Benchmark for SmPdTl (P-62m)

Volume
- calculated, PBEsol: 22.23 Å³/atom
- calculated, PBE: 23.48 Å³/atom
- calculated, r2SCAN: 22.93 Å³/atom
- measured: 22.42 Å³/atom (diffraction)